Bi$_2$OS$_2$ (#129), P$_\text{S}$ (1-fold site), 25% P
functional: HSE06+D3(BJ)
remark: doubtful: the run may have ended in a false, metastable or unconverged electronic or spin state
calculated width of the largest electronic gap close to E$_F$: 0.740 eV
net spin magnetic moment per cell: 0.111 μB
maximum site-projected spin moment: 0.049 μB
measured: Bi2OS2 (P4/nmm): optical gap 0.99 eV (from a Tauc plot that assumes a direct transition, at an unstated temperature, by diffuse reflectance, on a powder)

Cs$_2$Cu$_2$ZrTe$_4$ (#21), Sc$_\text{Zr}$, 1 in 4
functional: r2SCAN meta-GGA
calculated width of the largest electronic gap close to E$_F$: 1.589 eV
calculated E$_{gap}$ (HOMO-LUMO): 0.000 eV

BeHgZn2Te4 (I-4), Cd_Zn (site 2 of 2), on 1 of 10 sublattice sites
functional: HSE06 hybrid DFT
calculated width of the largest electronic gap close to E$_F$: 1.949 eV
calculated E$_{gap}$ (HOMO-LUMO): 1.949 eV

CdIn$_2$O$_4$ (#141), As$_\text{Cd}$, 1 in 4
functional: HSE06 hybrid DFT
remark: doubtful: the cell isn't fully relaxed
calculated width of the largest electronic gap close to E$_F$: 1.495 eV
calculated E$_{gap}$ (HOMO-LUMO): 0.000 eV

wolframite-type MgMoO$_4$
functional: HSE06 hybrid DFT
calculated width of the largest electronic gap close to E$_F$: 3.926 eV
calculated E$_{gap}$ (HOMO-LUMO): 3.926 eV
measured: MgMoO4 (C2/m): band gap 4.97 eV (single crystal, optical absorption edge)

2H-ScCuO$_2$ (#194), Mn$_\text{Cu}$, 1 in 8
functional: RS-DDH
remark: doubtful
calculated width of the largest electronic gap close to E$_F$: 1.391 eV
measured: undoped ScCuO2 (phase not stated): optical gap 3.3 eV

Cs$_5$CuO$_2$Te (#123), Hg$_\text{Cu}$, 1 in 4
functional: HSE06 hybrid DFT
calculated width of the largest electronic gap close to E$_F$: 1.337 eV
net spin magnetic moment per cell: 1 μB
maximum site-projected spin moment: 0.040 μB

SrHOCl (P63mc), Br substituting for Cl, 1 in 8
functional: HSE06 hybrid DFT
calculated width of the largest electronic gap close to E$_F$: 6.358 eV
calculated E$_{gap}$ (HOMO-LUMO): 6.358 eV

AgCo$_2$GaF$_8$ (#65), neutral Ga$_\text{Co}$, 24-atom cell
functional: HSEsol
remark: not the ground state; doubtful: the moment doesn't fit the electron count, so bands are partly filled on this k-mesh
calculated width of the largest electronic gap close to E$_F$: 1.295 eV
calculated E$_{gap}$ (HOMO-LUMO): 0.000 eV
net spin magnetic moment per cell: 8.249 μB
maximum site-projected spin moment: 2.785 μB

Ca$_2$CdAsSb (#36), Bi$_\text{Cd}$, 1 in 6
functional: HSE06 hybrid DFT
calculated width of the largest electronic gap close to E$_F$: 0.601 eV
calculated E$_{gap}$ (HOMO-LUMO): 0.000 eV

HfV$_2$MoO$_6$ (#146), Ta$_\text{V}$ (site 1 of 2), 1 in 8
functional: LC-ωPBE
remark: doubtful
calculated width of the largest electronic gap close to E$_F$: 6.184 eV
calculated E$_{gap}$ (HOMO-LUMO): 6.184 eV
net spin magnetic moment per cell: 8 μB
maximum site-projected spin moment: 2.574 μB

Cs2Li3Br5 (C2/m), S substituting for Br (4-fold site), 1 in 15
functional: HSE06 hybrid DFT
calculated width of the largest electronic gap close to E$_F$: 2.665 eV
calculated E$_{gap}$ (HOMO-LUMO): 2.319 eV
net spin magnetic moment per cell: 1 μB
maximum site-projected spin moment: 0.575 μB